Computed values

In experiments on W0.75Mo0.25S2 (alloy, P63/mmc), the optical gap is 1.9 eV (1 layer, reflectance contrast at room temperature). Calculations on ordered W0.75Mo0.25S2 [Imm2] (under biaxial strain of -3% in the (010) plane, other dimensions fixed) with GFN1-xTB (tight binding) (remark: doubtful: it relaxed to a cell whose proportions differ from the given one's by over 8%) yield a calculated band-gap energy of 1.58 eV.
With rev-vdW-DF2, we obtain for ordered HgGaS1.5Se0.5 [R3m] a mean atomic volume of 26.2 A^3/atom.
Calculations on Ga4Al2AsSb5 [C2] (-0.5% biaxial strain in the (001) plane) with r²SCAN (remark: doubtful) yield a me* of 0.16 mₑ.
With rVV10, we obtain for Zr3Se2Te4 [P-3m1] (biaxial ε∥ = -2.25%, (0001) plane) (remark: doubtful) a strain energy per atom of 7.333 meV/atom.
With r2SCAN+rVV10, we obtain for SrFeAl2 [P21/m] a DOS near EF (about ±0.4 eV) of 0.710 states/eV per atom and a maximum site-projected spin moment of 2.467 Bohr magnetons.
Experiment gives BaTiO3 (P4mm) a formation enthalpy of -1659.8 kJ/mol (298 K). Calculations on cubic barium metatitanate with HSE yield a ΔEf of -3.27 eV per atom.
With r²SCAN, we obtain for C40 titanium disilicide (under uniaxial strain of +1% in the [1-100] direction) an average transverse strain of -0.113 %.
With GGA-PBEsol, we obtain for Sr2Zn3Al [P-6m2] a mean atomic volume of 24.6 A^3/atom.
Calculations on ordered MnSi0.5Ge0.5 [P21] with PBEsol+DMFT yield a largest local d moment surviving at long times in the paramagnet of 0.866 Bohr magnetons, a max. instantaneous d moment of 2.064 Bohr magnetons and a quasiparticle mass enhancement factor m*/mb of 2.032.
With PET-OMat-S (machine-learned potential), we obtain for AgCu7 [P2/m] (remark: without LO-TO splitting) a maximum zone-center phonon frequency (no LO-TO splitting) of 253 cm⁻¹.
With GGA-PBEsol, we obtain for W3CrO12 [Cm] (pressurized to 15 GPa) (remark: doubtful) a directionally averaged hole effective mass (harmonic mean) of 1.565 mₑ.
Calculations on C28H14F2N4 [P-1] with r2SCAN+D3(BJ) yield a mean atomic volume of 10.5 A^3/atom.
Calculations on Ni5Al [P4/mmm] with r²SCAN yield a ΔEf of -0.17 eV per atom.
With PET-OMat-S (machine-learned potential), we obtain for Cr3Pd [Pm-3n] a mean atomic volume of 13.3 A^3/atom.
Calculations on Ba3LiMg4 [P4/mmm] with PET-MAD-S 1.6 (machine-learned potential) yield a polycrystalline shear modulus in the Voigt-Reuss-Hill approximation of 8.83 GPa, an aggregate Young's modulus Y (VRH) of 22.22 GPa, an elastic tensor component C11 of 20.46 GPa, an elastic tensor component C12 of 8.17 GPa, an elastic tensor component C13 of 15.87 GPa and an elastic tensor component C33 of 28.83 GPa.
With PET-OMAD-S (machine-learned potential), we obtain for PbO [Fm-3m] a polycrystalline shear modulus in the Voigt-Reuss-Hill approximation of 39.38 GPa, an aggregate Young's modulus Y (VRH) of 102.3 GPa, an elastic tensor component C11 of 161.5 GPa, an elastic tensor component C12 of 46.53 GPa, an elastic tensor component C44 of 30.44 GPa and a Hill-averaged Poisson ratio of 0.299.
Calculations on CdTe2O5 [C2/c] with MS1 yield a me* of 0.39 mₑ.
Experiment gives ZnSiAs2 (I-42d) a smallest direct gap of 2.13 eV (300 K, A transition, electroreflectance). Calculations on chalcopyrite zinc silicon diarsenide with GW (G₀W₀@HSE06) yield a calculated lowest direct band-gap energy E_dir of 1.881 eV.
With PET-OMAD-S (machine-learned potential), we obtain for ordered IrNiCuAl0.5Ga2.5 [I4mm] (pressurized to 4 GPa) a mean atomic volume of 12.6 A^3/atom.
Calculations on C2H12B2N2 [P21/c] (pressurized to 4 GPa) with HSE06+D3 yield a distance from H to its farthest first-shell neighbor of 1.219 Å and a (V − V0)/V0 of -15.03 %.
Calculations on Pb2Zr3O8 [C2/m] with SevenNet-l3i5 (machine-learned potential) yield an incompressibility of 63 GPa.
Calculations on Sc2AuIn8 [P4/mmm] with MACE-MPA-0 (machine-learned potential) yield a mean atomic volume of 23.9 A^3/atom.
With r2SCAN+D3(BJ)-ATM, we obtain for C4H10N4Se2 [P21/c] a ΔEf of -0.13 eV per atom.
Experiment gives unstrained Au3Cu (Pm-3m) a volume of 15.58 Å³/atom (diffraction). With r²SCAN, we obtain for L12 Au3Cu (biaxial ε∥ = -1%, (110) plane) a mean atomic volume of 16.1 A^3/atom.